Calculated properties

galena (PbS) was studied in DFT (r2SCAN), where its bulk modulus equals 58 GPa. In experiments on it, the bulk modulus is 58.6 GPa (295 K, Voigt-Reuss-Hill average of measured elastic constants). Ir₄In₃Pb₃ (space group P2/m) (1/1 superlattice) was studied in DFT-PBEsol, where its bulk modulus equals 132 GPa. Within MACE-MPA-0 (machine-learned potential), Hf₃Zr₃MnInBi (space group P6̄) (1/1 superlattice) (remark: doubtful: it relaxed to a cell whose proportions differ from the given one's by over 8%) is found to have a bulk modulus of 101 GPa. Within r²SCAN+SOC, Ba₂Ca₂Mg₃Cd (space group Fmmm) (1/1 superlattice) is found to have a formation energy of -0.08 eV/atom. ordered Ir₂Si₀.₅Ge₀.₅ (space group Pmc2₁) (1/1 superlattice) was studied in DFT-PBEsol, where its density of states within about 0.4 eV of the Fermi level equals 0.517 states/eV per atom. VWNi8 (space group Pmmm) (1 + 1 superlattice) was studied in DFT (r2SCAN) (remark: doubtful: the average over energy may be far from the value at the Fermi level itself, and can even change the other way), where its density of states within about 0.4 eV of the Fermi level equals 1.346 states/eV per atom. Within PBEsol+DMFT, Ta₂Co (space group I4/mcm) is found to have a largest lasting moment of a d shell in the paramagnet of 0.068 μB, a largest instantaneous moment of a d shell of 1.435 μB and a mass enhancement of the quasiparticles of 1.076. BeMg₂SSe₂ (space group Imm2) was studied in DFT-PBEsol, where its volume equals 21.6 Å³/atom. Ag₂ScInS₄ (space group I4̄) (1/1 superlattice) was studied in PET-MAD-S 1.6 (machine-learned potential), where its shear modulus (Hill average) equals 9.49 GPa, its Young's modulus (Hill average) equals 26.91 GPa, its highest zone-centre vibration of the computed cell equals 341.1 cm⁻¹, its Poisson's ratio (Hill average) equals 0.417, its longitudinal speed of sound in a polycrystal equals 3.951 km/s and its transverse speed of sound in a polycrystal equals 1.488 km/s. Within MS1, Ag₂SnAsSe₄ (space group P1) (remark: doubtful: it includes the strain energy of another functional's geometry) is found to have a formation energy of -0.12 eV/atom. Ba₂PtCuBiSb (space group P3m1) (2/2 superlattice) was studied in DFT (r2SCAN), where its density equals 7.836 g/cm³, its mean distance to the nearest neighbour equals 2.973 Å, its lattice constant a equals 4.633 Å, its lattice constant c equals 19.70 Å, its mean distance from Sb to its 3 nearest neighbours equals 2.675 Å and its mean distance from Bi to its 3 nearest neighbours equals 2.678 Å. Within DFT-PBEsol, TaCoNiAl (space group P3m1) (3 + 3 superlattice) is found to have a longitudinal speed of sound in a polycrystal of 5.451 km/s, a transverse speed of sound in a polycrystal of 2.663 km/s and an elastic Debye temperature of 380.2 K. Within SevenNet-0 (machine-learned potential), CsTmO₂ (space group R3̄m) is found to have a formation energy of -2.70 eV/atom. CaFeRuNi₃ (space group P6/mmm) (1/1 superlattice) was studied in PBEsol+DMFT, where its largest lasting moment of a d shell in the paramagnet equals 2.486 μB and its largest instantaneous moment of a d shell equals 2.683 μB. Within DFT-PBEsol, Cr4BC (space group P4/nbm) (1 + 1 superlattice) is found to have a bulk modulus of 335 GPa. Within DFT (r2SCAN), TaNbV₂Cr₂ (space group Imm2) (1/1 superlattice) is found to have a volume of 14.3 Å³/atom. MgZrCo₂Ni₂ (space group Imm2) (1/1 superlattice) was studied in PBEsol+DMFT, where its calculated band gap equals 0.00 eV. Within PET-OMat-S (machine-learned potential), NaSbSe2 (space group R-3m) is found to have a formation energy of -0.64 eV/atom. Within DFT (r2SCAN), Ba2Ga6SiGe (space group Aem2) (2 + 2 superlattice) is found to have a calculated band gap of 0.00 eV. ordered Si₀.₅Sn₀.₂₅Ge₀.₂₅ (space group P4̄m2) (1/1 superlattice) was studied in vdW-DF-C09, where its shear modulus (Hill average) equals 43.37 GPa, its Young's modulus (Hill average) equals 107.0 GPa, its transverse speed of sound in a polycrystal equals 3.229 km/s and its elastic Debye temperature equals 365.8 K. Ti₃Au (space group P4/mmm) was studied in DFT-PBEsol, where its formation energy equals -0.26 eV/atom. Within hybrid DFT (HSE06), HfZrCN (space group P6̄m2) (2/2 superlattice) is found to have a calculated band gap of 0.00 eV. Tl₂Ag₂SeS (space group P4mm) (1/1 superlattice) was studied in DFT-PBEsol, where its calculated band gap equals 0.18 eV. Fe₃Co₄Cu (space group P4/mmm) was studied in DFT-PBEsol, where its net magnetic moment equals 1.76 μB/atom.